crystal; symmetry; case; measured; method; result
Hf3Te4; C2/m; -; -; DFT-LDA; volume 24.9 Å³/atom
Ti3Sn2O10; Cmm2; -; -; DD-r2SCANH with spin-orbit coupling; computed band gap 3.83 eV
CuPbAs; P-6m2; -; -; r²SCAN; net magnetic moment 0.00 μB/atom
Sc3Se; Pnma; (010) surface; -; r²SCAN; surface energy 1.12 J/m2
sinoite (Si2ON2); -; fluorine atom occupying an oxygen lattice site; -; the study of a defect in HSE06 (with r2SCAN+rVV10's lattice and size correction); "defect's acceptor level by HSE06, above the valence-band top 3.91 eV; defect's deepest level by HSE06, from the nearer band edge 2.74 eV; dopant donor level below the conduction-band bottom, by HSE06 2.74 eV"
Cs6OCl4; R-3c; (10-10) surface; -; r2SCAN+rVV10; surface energy 0.28 J/m2
MnAl31Bi16P16; C2; -; -; r2SCAN+rVV10; formation energy -0.28 eV/atom
tetragonal Ta5Si3; -; (101) surface; -; the study of adsorption in HSE06 (starting from r2SCAN's structures); adsorption energy of H by HSE06 -1.173 eV
wurtzite ZnO; -; copper interstitial; -; the study of a defect in DD-RSH-CAM (with r2SCAN's lattice and size correction); defect's deepest level by DD-RSH-CAM, from the nearer band edge 1.19 eV
LiSbO3; R3c; no spin; LiSbO3 (Pnna): volume 10.78 Å³/atom (diffraction); r2SCAN+rVV10; volume 10.1 Å³/atom
Zn8Ti7SiN16; P1; -; -; r2SCANh; net magnetic moment 0.00 μB/atom
Ho2Os2Al; Immm; -; -; r²SCAN; energy above competing phases 28 meV/atom
ordered In1.5Ga0.5O3; Ia-3; zinc interstitial; -; the study of a defect (r2SCAN, against HSE06's band edges); "defect's formation energy in mid-gap, under the growth that favours it 0.18 eV; interstitial's formation energy in mid-gap, from its element -0.39 eV"
Cu3AsS4; I-42m; -; density 4.4 g/cm³ (luzonite, specific gravity of mineral); r²SCAN; "density 4.51 g/cm³; energy above competing phases 22 meV/atom; cohesive energy 3.58 eV/atom"
FeCo4Al; P3m1; -; -; r2SCAN+rVV10; "mean surface energy of the equilibrium shape 2.734 J/m²; flatness of the equilibrium shape 1.01; elongation of the equilibrium shape 1; sphericity of the equilibrium shape 0.95; formation energy of a 5 nm particle 0.019 eV per atom"
LiCu2Sn; P63/mmc; (11-20) surface; -; r²SCAN; surface energy 0.93 J/m2
Ba2Pd5Sn3; Ibam; -; -; r²SCAN; volume 23.5 Å³/atom
ThWSn2; Pnma; -; -; r2SCAN+rVV10; volume 24.5 Å³/atom
Rb24La7GaSb16O48; P-3m1; -; -; r²SCAN; formation energy -2.07 eV/atom
half-Heusler LaPtBi; -; -; -; r²SCAN; "elongation of the equilibrium shape 1; flatness of the equilibrium shape 1; share of the equilibrium shape on its main form of face 56 %; mean surface energy of the equilibrium shape 0.883 J/m²; formation energy of a 5 nm particle -0.973 eV per atom; sphericity of the equilibrium shape 0.94"
Ag16Ge7O20(PO4); P1; -; -; HSE; formation energy -0.93 eV/atom
β-K2SO4; -; -; -; HSE; computed band gap 7.14 eV
NaSr2AlP3; C2/m; -; -; HSE; "computed least direct gap 0.97 eV; computed band gap with spin-orbit coupling 0.97 eV"
HgZn3S4; Pmn21; Au on Zn's site; -; the study of a defect (r2SCAN, against HSE06's band edges, with one trapped carrier's self-interaction removed); defect's formation energy in mid-gap, under the growth that favours it 1.13 eV